Q: What does GGA-PBEsol give for In2GaYN4 (Pm)?
A: The atomic volume is 14.9 Å³ per atom.

Task: estimate the GGA-PBE result for Fe20Pd3As6 (Fm-3m).
Answer: atomic volume 13.3 Å³ per atom

Task: estimate the r2SCAN+D3(BJ) result for zincblende AlP.
Answer: atomic volume 20.3 Å³ per atom

Q: What does GGA-PBE give for Zr3CN2 (C2/m)?
A: The atomic volume is 12.5 Å³ per atom.

Q: What does rigid-ion Morse (force field) give for tetragonal BaTiO3 (P4mm) (+1% biaxial strain in the (100) plane) (remark: doubtful)?
A: The atomic volume is 12.9 Å³ per atom.
Experiment gives unstrained BaTiO3 (P4mm) a volume of 12.85 Å³/atom (diffraction).

Q: What does PET-OMat-S (machine-learned potential) give for Nb3V2N5 (I4/mmm) (-0.5% biaxial strain in the (001) plane)?
A: The atomic volume is 10.2 Å³ per atom.

Q: What does PET-OMAD-S (machine-learned potential) give for ordered Ta0.25Nb0.75N (Pmm2) ((001) in-plane biaxial strain of -3%)?
A: The atomic volume is 10.1 Å³ per atom.

Q: What does LDA give for TiO2 (P6_222)?
A: The atomic volume is 19.1 Å³ per atom.
As measured, TiO2 (P42/mnm) has a volume of 10.41 Å³/atom (diffraction).